Calculated properties

4H-ZnS, +1.5% equibiaxial strain in (0001) by PET-MAD-S 1.6 (machine-learned potential) => energy relative to the unstrained cell 4.114 meV/atom, mean in-plane stress, positive in tension 2.205 GPa
ordered BiTe0.25Se0.75 [R-3m, #166] by DFT (PBEsol) => volume 28.2 Å³/atom
ordered Ge0.5Si2.5N4 [I-4, #82], uniaxial [110] strain of +1.5%, laterally clamped by DFT (LDA) (remark: doubtful) => hole mass (harmonic mean over directions) 1.259 m_e
ZrTaCl6 [Fm-3m] by DFT (PBEsol) => density of states within about 0.2 eV of the Fermi level 0.523 states/eV per atom
silver lead gold antimonide (Ag3Pb3AuSb) [Pmm2, #25] by DFT (PBEsol) => density of states within about 0.2 eV of the Fermi level 0.362 states/eV per atom
Mo3ReTe8 [Pmm2] by rSCAN => density of states within about 0.4 eV of the Fermi level 0.221 states/eV per atom
Tl2SnF6 [P-3m1] by DFT (PBEsol) => shear modulus (Hill average) 12.43 GPa, Young's modulus (Hill average) 33.18 GPa, elastic constant C11 56.82 GPa, elastic constant C12 30.61 GPa, elastic constant C13 23.76 GPa
magnesium cobalt germanide (MgCo6Ge6) [P6/mmm, #191], +3% equibiaxial strain in (0001) by DFT (PBEsol) => lattice constant a 5.143 Å, lattice constant c 7.533 Å, density 7.831 g/cm³, mean distance to the nearest neighbour 2.416 Å, shortest distance from Ge to its first shell of neighbours 2.397 Å, longest distance from Ge to its first shell of neighbours 2.655 Å [measured: unstrained MgCo6Ge6 (P6/mmm): a = 5.071, c = 7.745 Å (diffraction)]